BiSO3F [P2_1/m] / GW (G0W0@HSE06) / theoretical minimum vertical band gap: 5.808 eV
monoclinic Cu2SiS3 [Cc], +3% biaxial strain in the (001) plane, other dimensions held / LDA / theoretical minimum vertical band gap: 0.921 eV [measured: unstrained Cu2SiS3 (Cc): band gap = 2.56 eV (powder)]
Cs2KCo3Se6 [C2/m], +2.4% biaxial strain in the (100) plane / HLE16 / theoretical minimum vertical band gap: 0.701 eV
tungsten ditelluride [R3m] / rev-vdW-DF2 / theoretical minimum vertical band gap: 1.072 eV
AlGaSb2O8 [P2], +0.5% (001) biaxial strain / HSE06 / theoretical minimum vertical band gap: 3.670 eV
beryllium selenide [P4_2/mnm], -2% uniaxial deformation along [001] / HSE06 / theoretical minimum vertical band gap: 4.435 eV / E_strain: 3.386 meV per atom / uniaxial stress (tension positive): -3.032 GPa [measured: unstrained BeSe (zincblende, F-43m): smallest direct gap = 5.5 eV (direct gap at zone centre)]
cubic aluminum nitride [F-43m], under uniaxial strain of -3% in the [110] direction, other dimensions fixed / HSEsol / theoretical minimum vertical band gap: 5.759 eV / E_strain: 13.21 meV per atom / uniaxial stress (tension positive): -14.06 GPa [measured: AlN (F-43m): smallest direct gap = 5.93 eV (film, spectroscopic ellipsometry)]
Sr2CN2BrI [Cm] / HSE06 / theoretical minimum vertical band gap: 5.379 eV
rubidium aluminum selenide RbAlSe2 [I4/mcm] / evGW@r²SCAN / theoretical minimum vertical band gap: 4.996 eV
RbCu3OSe [P3m1] / HSE06 / theoretical minimum vertical band gap: 2.556 eV
RbSrCO3F [P-6m2] / HSE06 / theoretical minimum vertical band gap: 5.949 eV
RbYSeTe [R3m] / DD-RSH-CAM / theoretical minimum vertical band gap: 3.381 eV